C2H2F3KO4S (P21/c): theory against experiment

Volume. Calculations give 13.2 Å³/atom with r2SCAN+rVV10. In the lab it is 13.96 Å³/atom (130 K, diffraction).